1. TaNbWRu₃ (P4mm, tetragonal): GGA-PBEsol formation energy -0.09 eV per atom
2. La₄AsTe₃ (Cmmm, orthorhombic): HSE formation energy -1.86 eV per atom
3. Ti₂VAu (P4/mmm, tetragonal): vdW-DF3-opt1 formation energy -0.27 eV per atom
4. HfSi₃C₂Ge₂ (P-4m2, tetragonal): GGA-PBEsol formation energy 0.04 eV per atom
5. CsNa2Bi (R3m): LDA (remark: doubtful: it includes the strain energy of another functional's geometry) formation energy -0.38 eV per atom
6. KIBr₂ (P6₃/mmc, hexagonal): GGA-PBEsol formation energy -1.09 eV per atom
7. CaBiSeS (R3m, rhombohedral): r²SCAN formation energy -1.06 eV per atom
8. Sr₄Sb₂S (I4/mmm, tetragonal): LDA formation energy -1.33 eV per atom
9. MnFe₅PtNi (Amm2, orthorhombic): r²SCAN (remark: doubtful: it includes the strain energy of another functional's geometry) formation energy -0.09 eV per atom
10. CsBS2 (Immm): PET-OMat-S (machine-learned potential) formation energy -0.88 eV per atom
11. AgGe₂Te₃ (C2/c, monoclinic): MACE-MPA-0 (machine-learned potential) formation energy -0.09 eV per atom
12. LuNiPb (P6₃mc, hexagonal): GGA-PBEsol formation energy -0.40 eV per atom
13. In₇GaSb₅As₃ (P3m1, trigonal): MACE-MPA-0+D3(BJ) (machine-learned potential) formation energy -0.07 eV per atom
14. rhenium ditelluride (Pa-3, cubic): GGA-PBEsol (remark: doubtful: it includes the strain energy of another functional's geometry) formation energy 0.22 eV per atom
15. SnO (Pmn21): rev-vdW-DF2 formation energy -1.37 eV per atom; vs expt.: SnO (P4/nmm): formation enthalpy = -285.8 kJ/mol (298 K, Barin thermochemical tables)
16. CrPt₄RhP (P4/mmm, tetragonal): BEEF-vdW formation energy -0.28 eV per atom